GGA-PBEsol gives ScIrCoGe (scandium iridium cobalt germanide) (F$\bar{4}$3m) (at 5 GPa) an average volume per atom of 14 Å^3/atom.
MACE-MPA-0 (machine-learned potential) predicts that TaV2Rh3Ni6 (C2/m) has an average volume per atom of 13 Å^3/atom.
GGA-PBEsol gives WIr8 (I4/mmm) an average volume per atom of 14 Å^3/atom.
PET-OMAD-S (machine-learned potential) predicts that HfRh$_5$ intermetallic (Cmmm) has an average volume per atom of 14 Å^3/atom.
GGA-PBEsol predicts that Fe$_5$Pt$_3$ intermetallic (I$\bar{4}$m2) has an average volume per atom of 13 Å^3/atom.
r2SCAN+D3(BJ) gives WMo$_2$S$_5$Te (P3m1) an average volume per atom of 19 Å^3/atom.
HSE predicts that RhC$_6$N$_6$H$_3$ (P$\bar{3}$1m) (-2.4% biaxial strain in the (0001) plane) has an average volume per atom of 14 Å^3/atom.
Experimentally, unstrained NiS2 (Pa-3) has a volume of 15.32 Å³/atom (295 K, diffraction). r2SCAN+D3(BJ) gives NiS2 (P63mc) (-3.6% uniaxial strain along [11-20]) an average volume per atom of 16 Å^3/atom.
SCAN+rVV10 gives TaCo intermetallic (Pmma) an average volume per atom of 14 Å^3/atom.
GGA-PBEsol predicts that In2B2N3As (R3m) has an average volume per atom of 13 Å^3/atom.
Measurements on HfO2 (P21/c) find a volume of 11.53 Å³/atom (diffraction). PET-MAD-S 1.6 (machine-learned potential) gives OII-HfO$_2$ an average volume per atom of 10 Å^3/atom.
PET-MAD-S 1.6 (machine-learned potential) gives CdHg$_4$Se$_2$Te$_3$ (C2/m) (at 3 GPa) an average volume per atom of 25 Å^3/atom.
When unstrained Al2SiO5 (P-1) is measured, the volume is 9.17 Å³/atom (diffraction). GGA-PBEsol gives kyanite (Al$_2$SiO$_5$) (P$\bar{1}$) (+2% biaxial strain in the (001) plane) an average volume per atom of 10 Å^3/atom.
DFT-LDA gives MgRuCo$_2$C (magnesium ruthenium cobalt carbide) (P4/mmm) (remark: doubtful) an average volume per atom of 11 Å^3/atom.
MACE-MPA-0 (machine-learned potential) gives CaIrGa$_6$ intermetallic (P4/mmm) an average volume per atom of 19 Å^3/atom.
Measurements on unstrained CoPt (P4/mmm) find a volume of 13.34 Å³/atom (diffraction). GGA-PBEsol gives L10 CoPt (P4/mmm) (-1.5% biaxial strain in the (001) plane) an average volume per atom of 13 Å^3/atom.